Calculated properties

Task: estimate the SevenNet-l3i5 (machine-learned potential) result for ordered Mg₀.₂₅Hg₀.₂₅Zn₀.₂₅Cd₀.₂₅Te (Cm, #8) (ε_biax = -3% in the (010) plane, all other strains zero).
Answer: strain energy per atom 15.99 meV per atom and ⟨σ_∥⟩ (tension positive) -2.605 GPa

Q: What does r2SCAN meta-GGA give for barium zinc oxysulfide (P6₃mc, #186)?
A: The min. optical phonon freq. at Γ (imag. as negative) is 50.21 cm⁻¹, the average high-frequency dielectric constant is 4.580, the n_avg (long-wavelength limit, mean over directions) is 2.140 and the birefringence Δn (n_e − n_o) is -0.202.

Task: estimate the DFT-LDA result for ordered Cs₀.₅Rb₀.₅LiSe (P4mm, #99).
Answer: mean atomic volume 25.6 Å³ per atom

Task: estimate the DFT (PBEsol) result for Ga2AlP2Sb (Cm) (remark: doubtful).
Answer: average high-frequency dielectric constant 12.02 and n_avg (long-wavelength limit, mean over directions) 3.466

Task: estimate the DFT (PBEsol) result for In₂GaAl₃Sb₆ (C222, #21) (remark: without LO-TO splitting).
Answer: highest phonon wavenumber at q = 0 (without LO–TO splitting) 312 cm⁻¹

Task: estimate the MVS result for K₂HfNbO₆ (Fm3̄m, #225).
Answer: mean density of states in a window of roughly ±0.2 eV centred on E_F 0.503 states/eV per atom

Q: What does WC give for Mg3ZnO4 (P4/mmm)?
A: The calculated minimum direct band gap is 3.585 eV.

Q: What does HSE06 hybrid DFT give for Ga2AlInN2As2 (Pm)?
A: The mean density of states in a window of roughly ±0.4 eV centred on E_F is 0.016 states/eV per atom and the ΔH_mix relative to GaAlNAs (Pmn21) and GaInNAs (Pmn21) is 9.726 meV per atom.

Q: What does r2SCAN+rVV10 give for CrCu₄ (C2/m, #12)?
A: The mean density of states in a window of roughly ±0.4 eV centred on E_F is 0.617 states/eV per atom.

Task: estimate the WC result for Cs₂SrCdCl₆ (Fm3̄m, #225).
Answer: calculated minimum direct band gap 4.020 eV

Task: estimate the r2SCAN meta-GGA result for HfMn2Pt9 (P-3m1).
Answer: min. optical phonon freq. at Γ (imag. as negative) 78.76 cm⁻¹

Q: What does DSH give for Li₄CuNBrCl (Imm2, #44)?
A: The calculated minimum direct band gap is 3.872 eV.

Q: What does HSE06 hybrid DFT give for AlN (P42/mnm) (at 6 GPa)?
A: The calculated minimum direct band gap is 5.423 eV.
When AlN (F-43m) is measured, the smallest direct gap is 5.93 eV (film, spectroscopic ellipsometry).

Q: What does HSE06 hybrid DFT give for ordered Mg₀.₂Cd₀.₂Zn₀.₆Se (R3m, #160)?
A: The calculated minimum direct band gap is 2.120 eV.

Q: What does DFT (PBEsol) give for AuIrSe2 (R-3m)?
A: The electron band mass is 0.28 m₀.

Q: What does r2SCAN meta-GGA give for YPdHgGe₂ (I4̄m2, #119)?
A: The ΔH_f is -0.48 eV per atom.